Within PBE+D3(BJ), Cd2AsCl (P3m1, #156) (at p = 4.5 GPa) is found to have a volume of 24.7 Å³ per atom.

Within DFT (PBEsol), KVS2 (R3m, #160) (same cell size and shape as KVSe2) is found to have a net moment of 0.50 μB per atom.

Within HSE06@PBE, GeSi2 (P-3m1) (+2% biaxial strain in the (0001) plane, other dimensions held) is found to have a calculated band gap of 1.04 eV.

AuNiSn2 (R3) was studied in PET-OMat-S (machine-learned potential), where its lowest optical phonon at the zone centre (negative if imaginary) equals 49.83 cm⁻¹.

Within r²SCAN+rVV10, CuBr2 (P-3m1) is found to have a density of states within about 0.2 eV of the Fermi level of 0.996 states/eV per atom, a mean Fermi velocity of 1.782 10⁵ m/s, a spin polarisation near the Fermi level of -99.69 % and a largest spin moment on one atom of 0.463 μB. As measured, CuBr2 (C2/m) has an ordered moment of 0.39 μB (for Cu, at 1.8 K, by neutron diffraction, on a powder).

InGa3B2P6 (P-4m2) was studied in DFT (PBEsol), where its energy of formation equals -0.15 eV per atom.

An atomically thin sheet of SnZn3S2Se2 was studied in DFT (PBEsol) (remark: doubtful), where its electron affinity equals 4.32 eV.

Within MACE-MPA-0 (machine-learned potential), In5Au2Sb7 (R3m, #160) is found to have a lowest optical phonon at the zone centre (negative if imaginary) of 11.02 cm⁻¹.

ordered CdS0.4Se0.4Te0.2 (I-4m2, #119) was studied in DFT (PBEsol), where its mean electron mass equals 0.06 electron masses.

AuCuSn8 (C222, #21) was studied in rSCAN, where its density of states within about 0.2 eV of the Fermi level equals 0.416 states/eV per atom.

Within DFT (PBEsol), PbSc2ZrO6 (P21/c) is found to have an energy of formation of -2.88 eV per atom.

Within DFT (PBEsol), Ni2PdIn3 (Cmmm, #65) (biaxially strained by +2% in the (001) plane) is found to have a volume of 18.3 Å³ per atom.